Computed values

According to GGA-PBE, CdI2-type Cl2V (space group P-3m1) has a maximum local magnetic moment of 2.32 μB, a μ0M of 0.00 T and a magnetic energy difference ΔE = E_other − EFM (lowest-energy other order) of -90 meV per magnetic atom. At the r²SCAN level, Na3Fe5O8 (space group P1) shows a maximum local magnetic moment of 3.53 μB, a μ0M of 0.17 T and a magnetic energy difference ΔE = E_other − EFM (lowest-energy other order) of -257.5 meV per magnetic atom. According to r2SCAN+U, Fe5Rh3O12 (space group P1) has a maximum local magnetic moment of 3.91 μB, a μ0M of 0.84 T and a magnetic energy difference ΔE = E_other − EFM (lowest-energy other order) of -86 meV per magnetic atom. At the r2SCAN+rVV10 level, Cl5NRb2Tc (space group I4/mmm) shows a maximum local magnetic moment of 1.12 μB, a μ0M of 0.00 T and a magnetic energy difference ΔE = E_other − EFM (lowest-energy other order) of -6 meV per magnetic atom. At the r²SCAN level, AsIrMn (space group Pnma) shows a maximum local magnetic moment of 3.97 μB, a μ0M of 1.01 T, an absolute spin polarisation at the Fermi level of 4 % and a magnetic energy difference ΔE = E_other − EFM (lowest-energy other order) of 47.5 meV per magnetic atom. According to r²SCAN, NiCr2GeO6 (space group R3) has a maximum local magnetic moment of 2.47 μB, a μ0M of 0.48 T and a magnetic energy difference ΔE = E_other − EFM (lowest-energy other order) of -32 meV per magnetic atom. At the r²SCAN level, CaLa3O12V4 (space group P-42m) shows a maximum local magnetic moment of 1.27 μB, a μ0M of 0.00 T, an absolute spin polarisation at the Fermi level of 0.0 % and a magnetic energy difference ΔE = E_other − EFM (lowest-energy other order) of -25 meV per magnetic atom. At the r2SCAN+rVV10 level, CaFe2O6Pb (space group Fm-3m) shows a maximum local magnetic moment of 3.07 μB, a μ0M of 0.81 T, an absolute spin polarisation at the Fermi level of 0.0 % and a magnetic energy difference ΔE = E_other − EFM (lowest-energy other order) of 6 meV per magnetic atom. At the r²SCAN level, B4CoGd (space group Pbam) (remark: the magnetic order is undecided) shows a maximum local magnetic moment of 6.93 μB, a μ0M of 0.19 T, an absolute spin polarisation at the Fermi level of 19 % and a magnetic energy difference ΔE = E_other − EFM (lowest-energy other order) of 0.0 meV per magnetic atom. At the r2SCAN+U level, MgNi2O4 (space group Imma) shows a maximum local magnetic moment of 1.66 μB, a μ0M of 0.00 T and a magnetic energy difference ΔE = E_other − EFM (lowest-energy other order) of -115 meV per magnetic atom. At the r²SCAN level, B4Co9U3W2 (space group P6/mmm) shows a maximum local magnetic moment of 2.03 μB, a μ0M of 0.13 T and an absolute spin polarisation at the Fermi level of 39 %. According to r²SCAN, Fe2KSe3 (space group Cmcm) has a maximum local magnetic moment of 3.19 μB, a μ0M of 0.00 T and a magnetic energy difference ΔE = E_other − EFM (lowest-energy other order) of -467 meV per magnetic atom. Experimentally, it has an ordered moment of 2.1 μB (for Fe, give or take 0.1, at 5 K, by neutron diffraction, on a polycrystal). According to r2SCAN+U, La2NiO6Ti (space group R-3) has a maximum local magnetic moment of 1.69 μB, a μ0M of 0.00 T and a magnetic energy difference ΔE = E_other − EFM (lowest-energy other order) of -6 meV per magnetic atom. As measured, La2NiO6Ti (P21/c) has an ordered moment of 2.05 μB (for Ni, 1.5 K, neutron powder diffraction). At the r2SCAN+U+rVV10 level, Zn3MnO4 (space group Pmc21) shows a maximum local magnetic moment of 3.99 μB, a μ0M of 0.00 T and a magnetic energy difference ΔE = E_other − EFM (lowest-energy other order) of -95 meV per magnetic atom. According to GGA-PBE, BaCuGd2O5 (space group P4/mbm) has a maximum local magnetic moment of 6.76 μB and a μ0M of 0.00 T. According to r²SCAN, Cl2Cu5Fe3O6 (space group I-43m) has a maximum local magnetic moment of 3.51 μB, a μ0M of 0.00 T and a magnetic energy difference ΔE = E_other − EFM (lowest-energy other order) of -263 meV per magnetic atom.